Calculated properties

According to SevenNet-0 (machine-learned potential), Ge$_{3}$Si (R3m, rhombohedral) ((11$\bar{2}$0) biaxial strain, ε = +2.4%) has an energy relative to the unstrained structure of 7.113 meV per atom and a ⟨σ$_{∥}$⟩ (tension positive) of 2.033 GPa.
According to PET-OMAD-S+D3(BJ) (machine-learned potential), SrCaTiSnO$_{6}$ (Pmmm, orthorhombic) (2.5 GPa) has an atomic volume of 12.0 Å^3/atom.
According to rev-vdW-DF2, MgSnO$_{2}$ (P4mm, tetragonal) has a calculated minimum direct band gap of 1.801 eV.
At the r2SCAN meta-GGA level, Pt$_{3}$NiGeSi$_{3}$ (Pm, monoclinic) shows a near-Fermi-level density of states (DOS, window half-width ≈ 0.2 eV) of 0.262 states/eV per atom.
According to DFT (PBEsol), SnPtS$_{2}$Te$_{2}$ (P2/m, monoclinic) has a maximum distance from S to its first-shell neighbors of 2.655 angstrom.
At the revPBE level, Sn$_{2}$SeTe (R$\bar{3}$m, rhombohedral) shows an atomic volume of 30.8 Å^3/atom.
According to DFT (PBEsol), RhAgCuAl (F$\bar{4}$3m, cubic) has a near-Fermi-level density of states (DOS, window half-width ≈ 0.2 eV) of 0.445 states/eV per atom and a Fermi-surface average of v$_{F}$ of 6.854 10⁵ m/s.
At the r2SCAN meta-GGA level, Cu$_{2}$TlSe$_{2}$ (I4/mmm, tetragonal) shows a length of lattice vector a of 3.857 angstrom, a lattice parameter c of 14.31 angstrom, a mass per unit volume of 7.636 g/cm³, an average nearest-neighbor distance ⟨d$_{NN}$⟩ of 2.644 angstrom, a min. Se–1NN distance of 2.450 angstrom and a maximum distance from Se to its first-shell neighbors of 2.450 angstrom. When it is measured, a = 3.852 Å (X-ray diffraction).
At the HSEsol level, zirconium(IV) selenide (P2$_{1}$/c, monoclinic) shows a calculated minimum direct band gap of 1.378 eV. When ZrSe2 (P-3m1) is measured, the smallest direct gap is 1.61 eV.
At the MACE-MPA-0 (machine-learned potential) level, SbMoN (P4/nmm) (remark: without LO-TO splitting) shows a highest Γ-point phonon frequency of 471 1/cm.
At the PBE+D3(BJ) level, InGaN$_{2}$ (Cm, monoclinic) (+5.4% shear deformation between [100] and [010]) shows an average electron effective mass of 0.05 m0.
At the r2SCAN meta-GGA level, PdNi$_{7}$Ge$_{4}$Si$_{4}$ (Pm, monoclinic) ((001) biaxial strain, ε = +0.75%) shows an atomic volume of 13.1 Å^3/atom.
At the PET-MAD-S 1.6 (machine-learned potential) level, BiTe (R-3m) (remark: doubtful: it includes the strain energy of another functional's geometry) shows a structural energy difference relative to the P$\bar{3}$m1 form of 161.0 meV per atom.
According to rev-vdW-DF2, Al4C2Sn (R3m) has an atomic volume of 15.7 Å^3/atom.
According to rigid-ion Morse (force field), GeSi2O6 (C2) (-1% uniaxial strain along [001]) has an energy relative to the unstrained structure of 0.319 meV per atom and a uniaxial stress (tension positive) of -0.753 GPa.
According to WC, ZrW$_{2}$TiSi$_{4}$ (Pm, monoclinic) (+1.5% shear deformation between [010] and [001]) has a near-Fermi-level density of states (DOS, window half-width ≈ 0.2 eV) of 0.638 states/eV per atom.
According to PET-MAD-S 1.6+D3(BJ) (machine-learned potential), stannite-type CuZn$_{2}$InSe$_{4}$ (0.5 GPa) (remark: without LO-TO splitting) has a highest Γ-point phonon frequency of 224 1/cm.
At the DFT (PBE) level, TlInAsBr (Fmmm, orthorhombic) ((001) biaxial strain, ε = +3%) (remark: doubtful) shows a near-Fermi-level density of states (DOS, window half-width ≈ 0.2 eV) of 0.144 states/eV per atom.
According to PET-OMat-S (machine-learned potential), Al2AsSb (P3m1) (+4.5% uniaxial strain along [1-100], other dimensions held) has an energy relative to the unstrained structure of 16.35 meV per atom and a uniaxial stress (tension positive) of 4.134 GPa.
According to DFT-LDA, TaMoS$_{3}$Se (P3m1, trigonal) has an E$_{form}$ of -1.02 eV atom⁻¹.
According to rev-vdW-DF2, CuSb$_{4}$AlTe$_{8}$ (C2/m, monoclinic) (uniaxial [010] strain of +2%, laterally clamped) has an energy relative to the unstrained structure of 2.345 meV per atom and a uniaxial stress (tension positive) of 1.265 GPa.
At the MACE-MPA-0 (machine-learned potential) level, GeTi$_{2}$SnO$_{6}$ (P4/mmm, tetragonal) shows an atomic volume of 12.0 Å^3/atom.
According to PBE+D3(BJ), TaMoS$_{2}$Se$_{2}$ (P3m1, trigonal) has a mass per unit volume of 7.179 g/cm³, an average nearest-neighbor distance ⟨d$_{NN}$⟩ of 2.477 angstrom, a length of lattice vector a of 3.290 angstrom, a lattice parameter c of 12.31 angstrom and a mean distance between the tantalum site and the 6 closest atoms of 2.516 angstrom.
According to PBE0@PBE, LiTl$_{2}$InF$_{6}$ (Fm$\bar{3}$m, cubic) (ε_[001] = -1%, uniaxial) has a calculated minimum direct band gap of 5.978 eV.